Simulation summary

| crystal | space group | case | method | remark | result | measured |
|---|---|---|---|---|---|---|
| FeNiCu2 | #119 | cell parameters taken from FePtCu2 | PBEsol | - | mean distance to the nearest neighbour 2.596 Å; mean distance from the Ni site to its 12 nearest neighbours 2.601 Å | - |
| AlN | #42 | - | HSE06 | - | calculated smallest direct gap 3.145 eV | AlN (F-43m): smallest direct gap = 5.93 eV (film, spectroscopic ellipsometry) |
| Zr2PdCu3Al2 | P3m1 | - | r2SCAN | - | formation energy -0.51 eV per atom | - |
| MgCrF5 | #15 | magnetic ordering: 90° spiral | HSE06 | - | net magnetic moment 0.00 μB per atom | - |
| CrV2CN2 | #69 | +1% (001) biaxial strain | r2SCAN | doubtful | density of states within about 0.4 eV of the Fermi level 0.512 states/eV per atom; largest spin moment on one atom 1.998 μB; energy relative to the unstrained cell 2.947 meV/atom; mean in-plane stress, positive in tension 4.917 GPa | - |
| ZrTiTe4 | #10 | +1.2% (100) biaxial strain | rev-vdW-DF2 | - | energy relative to the unstrained cell 1.938 meV/atom; mean in-plane stress, positive in tension 1.002 GPa | - |
| NpAl3 | #221 | - | PBEsol | - | formation energy -0.06 eV per atom | - |
| CsNaZn2P2 | #99 | - | MACE-MPA-0 (machine-learned potential) | - | lowest optical phonon at the zone centre (negative if imaginary) 60.52 cm⁻¹ | - |
| scheelite-type CaMoO4 | - | - | PBEsol | - | lattice constant a 5.201 Å; lattice constant c 11.29 Å; density 4.349 g/cm³; mean distance to the nearest neighbour 1.886 Å | a = 5.23, c = 11.44 Å, density = 4.255 g/cm³ (tetragonal, X-ray density) |
| Na2ScSbTe4 | #10 | - | r2SCAN | - | elastic Debye temperature 217.3 K | - |
| Mn3Sn2O2 | #166 | - | SCAN | - | density of states within about 0.2 eV of the Fermi level 0.388 states/eV per atom; spin polarisation near the Fermi level 12.64 %; largest spin moment on one atom 3.492 μB | - |
| Rb2PuO2Cl4 | #12 | - | r2SCAN | - | net magnetic moment 0.22 μB per atom | - |
| Ba2CoAuN | #123 | - | MS0 | - | formation energy -0.48 eV per atom | - |
| Ga4InAs2Sb3 | #44 | - | r2SCAN | - | volume 27.5 Å³ per atom | - |
| Mg6MnAs2 | P-62m | P-62m order with 42% unlike pairs | r2SCAN | not the ground state | volume 20.4 Å³ per atom | - |
| Ag8Sn | #139 | - | LAK | doubtful | density of states within about 0.2 eV of the Fermi level 0.223 states/eV per atom | - |